Simulation summary

At the optB88-vdW level, Ag2TaNbO6 (silver tantalum niobium oxide) [R-3, rhombohedral] (uniaxially strained by -1% along [0001]) shows an effective mass of electrons of 0.46 m_0.
Experiment gives unstrained PbS (Fm-3m) a shear modulus of 31.9 GPa (295 K, Voigt-Reuss-Hill average of measured elastic constants), a C11 of 124 GPa (300 K) and a C12 of 29.8 GPa (300 K). Experiment gives unstrained PbS (galena, Fm-3m) a Young's modulus of 83.3 GPa (isotropic mean value for mineral) and a C44 of 25 GPa (single crystal, 298 K). According to GGA-PBEsol, PbS [Fm-3m] (on the lattice of PbSe) has a polycrystalline shear modulus in the Voigt-Reuss-Hill approximation of 27.19 GPa, a Young's modulus (Voigt–Reuss–Hill average) of 65.90 GPa, a stiffness matrix element C11 of 90.71 GPa, a stiffness matrix element C12 of 11.80 GPa and a stiffness matrix element C44 of 21.11 GPa.